Q: What does HSE06 give for yttrium gallium oxide (Y3GaO6) in Cmc21, no. 36 (at 12 GPa)?
A: The theoretical Eg^dir is 5.864 eV.
Measurements on Y3GaO6 (Cmc21) at ambient pressure find a band gap of 5.49 eV (powder, UV-visible absorption).

Task: estimate the HSE06 result for calcium gold phosphide (Ca2AuP) in Fm-3m, no. 225.
Answer: theoretical Eg^dir 0.652 eV

Task: estimate the r²SCAN result for KLiZnO2 in P3m1.
Answer: theoretical Eg^dir 2.386 eV

Q: What does HSE12s give for Al4NPAs2 in P-42m, no. 111?
A: The theoretical Eg^dir is 0.641 eV, the modulus of rigidity (Hill average) is 59.03 GPa, the Young's modulus (Voigt–Reuss–Hill average) is 148.5 GPa, the c11 is 158.7 GPa, the c12 is 74.41 GPa and the c13 is 74.73 GPa.

Task: estimate the r2SCAN+D4 result for carbon (C) in Fd-3m, no. 227 (+2.4% uniaxial strain along [111], other dimensions held).
Answer: theoretical Eg^dir 5.312 eV
As measured, unstrained C (diamond, Fd-3m) has a smallest direct gap of 7.3 eV (298 K).

Task: estimate the HSE12 result for calcium bismuth tin oxide (CaBi2SnO6) in R3, no. 146 (+1% uniaxial strain along [11-20], other dimensions held).
Answer: theoretical Eg^dir 4.824 eV, elastic strain energy 0.648 meV atom⁻¹ and uniaxial stress (tension positive) 1.334 GPa

Q: What does LAK give for MgPb2S2Se in Immm, no. 71?
A: The theoretical Eg^dir is 1.972 eV.

Q: What does PBEsol+D3(BJ) give for ordered Ga0.25Al0.75N in C2/m, no. 12 (-1% biaxial strain in the (001) plane)?
A: The theoretical Eg^dir is 3.612 eV.
Measurements on Ga0.25Al0.75N (alloy, wurtzite, P63mc) find a band gap of 5.25 eV (film, 300 K, deep-UV photoluminescence).

Task: estimate the GGA-PBEsol result for Na2BaSiS4 in I-42m, no. 121.
Answer: theoretical Eg^dir 2.837 eV

Task: estimate the evGW@r2SCAN result for Ga4AlSb3As2 in Imm2.
Answer: theoretical Eg^dir 1.225 eV

Task: estimate the HSE06 result for Heusler TiFe2Sn.
Answer: theoretical Eg^dir 1.632 eV

Q: What does r²SCAN give for ordered BeSe0.4Te0.6 in I-4m2, no. 119?
A: The theoretical Eg^dir is 2.374 eV.